## rhombohedral ordered In₀.₅Al₀.₅N in R3m, (101̄0)-plane biaxial strain: -1.5%
PBEsol results
volume: 12.6 Å3/atom

## monoclinic Br₂ClI₃Rb₂Zr in Cm
LDA results
volume: 34.4 Å3/atom

## monoclinic AgLaSe₄Sr₂ in P2/m
HSE06 results
lowest Γ-point phonon frequency excluding acoustic modes (imaginary reported as negative): -26.26 1/cm

## wolframite-type magnesium molybdate in P2/c, (001)-plane biaxial strain: -1.2%
HSE06 results
calculated electronic band gap: 3.95 eV
measured: unstrained MgMoO4 (C2/m): band gap = 4.97 eV (single crystal, optical absorption edge)

## trigonal GeI₆ScTl in P312
MGGAC results
orientationally averaged effective hole mass (harmonic average): 2.213 m0

## cubic Mo₃Ti in Fm3̄m
PBEsol+SOC results
calculated electronic band gap: 0.00 eV

## Al2PAs in Pmc21
AFQMC results
atomization energy per atom: 4.107 eV/atom

## Y2NiZn in Fm-3m
PET-OMat-S (machine-learned potential) results
E_form: -0.36 eV/atom